When WMo3Se8 (P-6m2) is calculated with r²SCAN+rVV10, the bulk modulus is 51 GPa. When low-pressure magnesium boron nitride is calculated with r²SCAN+rVV10, the bulk modulus is 110 GPa. When Ca2TiSnGe2O10 (P-1, no. 2) is calculated with r²SCAN, the bulk modulus is 115 GPa. When Ti4C2O (C2/m, no. 12) is calculated with r²SCAN, the bulk modulus is 193 GPa. When Y2GaS (Cmcm) is calculated with r²SCAN, the bulk modulus is 84 GPa. We ran r²SCAN+rVV10 on MgGaF5 (C2221) and found that its bulk modulus is 93 GPa. When B1 thorium monoselenide is calculated with GGA-PBEsol, the bulk modulus is 114 GPa. Experiment gives ThSe (Fm-3m) a bulk modulus of 125 GPa (high-pressure X-ray diffraction). When MoNiP (P-62m, no. 189) is calculated with r²SCAN, the bulk modulus is 256 GPa. We ran r²SCAN+rVV10 on AgInTeSe (I212121, no. 24) and found that its bulk modulus is 48 GPa. When CaNi2GeAs (I4mm, no. 107) is calculated with r²SCAN, the bulk modulus is 98 GPa. We ran r²SCAN on CoIn4 (Im-3m, no. 229) and found that its bulk modulus is 62 GPa. We ran r²SCAN on YIrSn (Pnma) and found that its bulk modulus is 129 GPa.